Calculated properties

formula; space group; case; theory; remark; calculated smallest direct gap [eV]; measured
wurtzite AlN; -; -; HSE06 hybrid DFT; -; 5.377; band gap = 6.2 eV (wurtzite, 298 K)
half-Heusler TiPtGe; -; +1% biaxial strain in the (111) plane, other dimensions held; GGA-PBEsol; -; 1.736; -
Al4N3P; Amm2; -; vdW-DF2; doubtful: the gap is so narrow that the bands may be crossed or inverted; 0.066; -
Ta₂O₅; Cmmm; -; GGA-PBE; -; 2.837; Ta2O5 (Amm2): band gap = 4.0 eV (powder, diffuse reflectance)
SnWO5; I4mm; at 5 GPa; HSE06@PBE; -; 4.362; -
tetragonal BaTiO3; P4mm; +0.5% biaxial strain in the (100) plane; GW (G0W0@PBE); -; 3.846; unstrained BaTiO3 (tetragonal, P4mm): smallest direct gap = 3.05 eV (single crystal, 298 K, from k^2 extrapolation, optical absorption edge)
TiSi₃O₈; C2; -; HSE06 hybrid DFT; -; 6.373; -
MgZn₄CdO₆; P3m1; +1.6% biaxial strain in the (0001) plane, other dimensions held; HSE06@PBE; -; 1.889; -
In₂GaAlAs₄; P3m1; -; HSE06 hybrid DFT; -; 0.730; -
Hf₂PtS₅Se; -; isolated sheet; HSE06@PBE; -; 2.132; -
YScO₃; R32; -; GW (G0W0@PBE); -; 6.428; -
SrSc₂HfO₆; R32; -; PBE0; -; 5.201; -
Pb₃Ti₂SnO₉; P4mm; +2% biaxial strain in the (100) plane, other dimensions held; GGA-PBEsol; -; 2.198; -
TiPBr; P-6m2; -; PBE0; doubtful: the step to a band edge, which was taken from another method's bands, may not hold here; 1.538; -
YInN₂; P-3m1; -; GGA-PBEsol; -; 0.987; -
SnS; -; isolated sheet, +1.5% biaxial strain in its plane; r2SCAN meta-GGA; doubtful: it relaxed to a cell whose proportions differ from the given one's by over 8%; 2.254; -
corundum-type Ga₂O₃; -; -; AM05; -; 2.454; smallest direct gap = 5.3 eV (α (corundum))
KH; Fm-3m; -; HSE03; -; 4.256; -
CdZnTe₂; R3m; -2.4% biaxial strain in the (0001) plane; WC; -; 0.486; -
MgS; P6₃mc; -; PBE0@PBE; -; 5.223; -
La3Ti2N3O4; I-4m2; +1% uniaxial strain along [110]; GGA-PBE; -; 1.016; -
InGaSe₂; R3m; -; DFT-LDA; -; 0.244; -
AuH4BiO4; P2/m; -; HSE06 hybrid DFT; -; 3.728; -
SiGe; P3m1; at 4 GPa; HSE06 hybrid DFT; -; 1.135; -
In₂PAs; P-4m2; +1.5% shear strain between [110] and [001]; GGA-PBE; doubtful: the gap is so narrow that the bands may be crossed or inverted; 0.087; -
GeSi3; Pmm2; at 4 GPa; GGA-PBE; -; 0.547; -
Ba₂SrTi₃O₉; Pm; +2.4% biaxial strain in the (001) plane; GGA-PBEsol; -; 2.286; -
fluorite MgF₂; -; -; HSEsol; -; 8.901; MgF2 (P42/mnm): band gap = 12.2 eV
ZrHfO₄; P-4m2; on the lattice of ZrTiO4; PBE0; -; 7.032; -
Ge3Si13; Cm; +1% uniaxial strain along [100]; GFN1-xTB (tight binding); -; 0.515; -
Al3InP4; P-43m; -1% uniaxial strain along [001]; B3LYP; -; 2.957; -
InGa₂AlO₆; R3; -0.5% biaxial strain in the (0001) plane; PBE+D3; -; 2.526; -